DFT results

tolbachite (CuCl2) (space group C2/m)
functional: r2SCAN meta-GGA
calculated band gap: 1.2 eV

AuSe (space group C2/m)
functional: HSEsol
calculated band gap: 0.3 eV
experimental value: band gap = 0.7 eV (β, bulk)

Ca3WO6 (space group P21/c)
functional: vdW-DF-cx
volume: 13 Å³ per atom
experimental value: volume = 12.91 Å³/atom (diffraction)

Cd2SnO4 (space group Pbam), on the r2SCAN structure
functional: G0W0 and the Wannier-Mott model, for the lowest exciton, which may be dark or indirect
remark: with the binding by the Wannier–Mott model
calculated optical gap: 2.05 eV

Cs4Ge(P2Se6)2 (space group Pca21), based on the r²SCAN-rVV10 crystal structure
functional: HSE06 hybrid DFT
remark: it relaxed far from the starting structure
calculated band gap: 2.1 eV
experimental value: Cs4Ge(P2Se6)2 (orthorhombic): band gap = 2.0 eV

MoI2 (space group Cmce)
functional: r2SCAN meta-GGA
formation energy: -0.5 eV per atom
experimental value: formation enthalpy = -105 kJ/mol

ScAlO3 perovskite
functional: revPBE+D3
formation energy: -3.3 eV per atom

Ca2N (space group R-3m)
functional: PBE0
lattice constant a: 3.598 Å
lattice constant c: 19.362 Å
experimental value: a = 3.627, c = 18.972 Å (298 K, diffraction)

ottemannite Sn2S3
functional: PET-MAD (a learned potential that was trained on r²SCAN), at its own relaxed structure and not DFT's
formation energy: -0.5 eV per atom
experimental value: formation enthalpy = -63 kcal/mol (298 K)

K3B6O10Br (space group R3m)
functional: r2SCAN meta-GGA
calculated least direct gap: 5.92 eV

ordered chalcopyrite ZnSnP2, r2SCAN-optimized structure
functional: r²SCAN with spin-orbit coupling
remark: by independent particles and with the shift to HSE06's gap, at long wavelengths
refractive index: 3.14
birefringence: 0.0217

CuInTe2 (space group I-42d)
functional: AM05
lattice constant a: 6.199 Å
lattice constant c: 12.432 Å
experimental value: a = 6.179, c = 12.36 Å (tetragonal)

delafossite PdCrO2
functional: PBE, Reuss's bound, as under hydrostatic pressure
bulk modulus: 154 GPa

UAs2 (space group P4/nmm)
functional: r2SCAN meta-GGA
volume: 22 Å³ per atom
experimental value: volume = 21.15 Å³/atom (diffraction)

diamond-cubic Ge (space group Fd-3m)
functional: r2SCAN meta-GGA
remark: from a repeat of the vibrations alone; the same as without the splitting, since it has no polar mode
highest phonon at Γ with LO-TO splitting: 298 cm⁻¹
experimental value: zone-centre LO phonon = 301 cm⁻¹ (300 K)

CaSnO3 (space group Pnma)
functional: r²SCAN0
isotropic shear modulus: 97.4 GPa
isotropic Young's modulus: 248 GPa
isotropic Poisson's ratio: 0.273
elastic constant C11: 329 GPa
elastic constant C12: 112 GPa
elastic constant C13: 132 GPa
experimental value: shear modulus = 88 GPa (powder, ultrasonic interferometry)

Ba2YCu3O7 (space group Pmmm)
functional: vdW-DF-cx
lattice constant a: 3.797 Å
lattice constant b: 3.881 Å
lattice constant c: 11.518 Å
experimental value: a = 3.813, b = 3.88, c = 11.633 Å (diffraction, on the paper's own axes)

PrNi5 (space group P6/mmm)
functional: r²SCAN+rVV10
volume: 14 Å³ per atom
experimental value: volume = 14.17 Å³/atom (diffraction)

Ba2HgS5 (space group Pnma)
functional: PBE0
calculated least direct gap: 3.44 eV

barium hexaferrite (BaFe12O19)
functional: r²SCAN+D3
remark: D3 may have made this false
volume: 11 Å³ per atom
experimental value: volume = 10.55 Å³/atom (diffraction)

delta-Er2S3
functional: MS2
volume: 23 Å³ per atom
experimental value: volume = 22.95 Å³/atom (diffraction)

corundum-type Mg4Ta2O9
functional: HSE06+D3
formation energy: -3.0 eV per atom

FeSi-type PtAl
functional: HSE06+D3
formation energy: -1.2 eV per atom
experimental value: formation enthalpy = -47.95 kcal/mol (298 K)

B2 TiNi
functional: HSE06 hybrid DFT
magnetic moment: 1.0 μB per atom